DFT results

When Br6K2Th [P-31m, No. 162] is calculated with HSE06+D3(BJ), the calculated band gap Eg is 5.53 eV.
When chalcopyrite magnesium germanium diphosphide is calculated with DSH, the calculated band gap Eg is 2.17 eV. Measurements on MgGeP2 (sphalerite, F-43m) find a band gap of 2.0 eV.
We ran DFT-HSE06 on NaK2Cl3 [I4/mmm] and found that its calculated band gap Eg is 6.31 eV.
When PdIn2 [I4/mcm] (+1.6% biaxial strain in the (100) plane, other dimensions held) is calculated with DFT-r2SCAN, the calculated band gap Eg is 0.00 eV.
We ran DFT (LDA) on orthorhombic indium(II) sulfide and found that its calculated band gap Eg is 0.69 eV. Measurements on it find a band gap of 2.07 eV (β, orthorhombic, indirect).
When platinous sulfide (PtS) [P4_2/mmc, No. 131] (applied [001]–[100] shear of +1.5%) is calculated with DFT-PBEsol, the calculated band gap Eg is 0.52 eV. Measurements on unstrained PtS (tetragonal, B17, P42/mmc) find an optical gap of 0.8 eV (polycrystal).
When Cr3Si-type Nb3Rh (under biaxial strain of -1% in the (111) plane) is calculated with DFT-r2SCAN, the calculated band gap Eg is 0.00 eV. When unstrained Nb3Rh (Pm-3n) is measured, the band gap is 0 eV (a metal, no gap).
We ran DFT-HSE06 on rhombohedral perovskite potassium metaniobate (uniaxial strain ε = -1.5% along [1-100]) and found that its calculated band gap Eg is 3.45 eV.
We ran DFT (LDA) on Ba2SiO4 [Fddd] and found that its calculated band gap Eg is 4.08 eV.
When diyttrium dioxide sulfide (Y2O2S) [C2/c, No. 15] (at the lattice parameters of Bi2O2S) is calculated with DFT-PBEsol, the calculated band gap Eg is 2.00 eV. Experimentally, unstrained Y2O2S (P-3m1) has a band gap of 4.7 eV.
When AlAuCu [P3m1, No. 156] (at the lattice parameters of AuCuZn) is calculated with r2SCAN+SOC, the calculated band gap Eg is 0.00 eV.
When P2ScTi [R-3m, No. 166] (at 10 gigapascals) is calculated with DFT-HSE06, the calculated band gap Eg is 0.00 eV.
When LiNaO [P4/nmm, No. 129] is calculated with DFT (LDA), the calculated band gap Eg is 2.43 eV.
We ran r2SCAN+D3(BJ)-ATM+SOC on BaGaSiF [P4/nmm] (on the lattice of BaAlSiF) and found that its calculated band gap Eg is 0.00 eV.
When In2Mg2Se3Te2 [P-3m1, No. 164] is calculated with HSE06+D3(BJ), the calculated band gap Eg is 1.89 eV.
When zinc-blende BP [F-43m] (+1.5% shear strain between [110] and [001]) is calculated with DFT-PBEsol, the calculated band gap Eg is 1.03 eV. In experiments on unstrained BP (F-43m), the band gap is 2.0 eV (298 K).
When Cu2HgSe2Te2Zr [Fmm2, No. 42] (under biaxial strain of +1% in the (100) plane) is calculated with DFT-PBEsol, the calculated band gap Eg is 0.33 eV.
When BaMg2P4Sr3 [Cm, No. 8] is calculated with sX-LDA, the calculated band gap Eg is 1.47 eV.
We ran DFT-PBEsol on MoNbRu [P3m1, No. 156] and found that its calculated band gap Eg is 0.00 eV.
When CuLaPdZn [R3m, No. 160] (under biaxial strain of -3.6% in the (11-20) plane) is calculated with DFT-HSE06, the calculated band gap Eg is 0.00 eV.
When CdK2S4Si [I-42m, No. 121] is calculated with WC, the calculated band gap Eg is 2.80 eV.
When Al2InO6Y [R-3, No. 148] is calculated with DFT-HSE06, the calculated band gap Eg is 5.56 eV.
When Al4NP2As [Pmm2] (+0.5% uniaxial strain along [001]) is calculated with WC, the calculated band gap Eg is 0.75 eV.
We ran PBEsol+SOC on Mg2Sc [Fd-3m] and found that its calculated band gap Eg is 0.00 eV.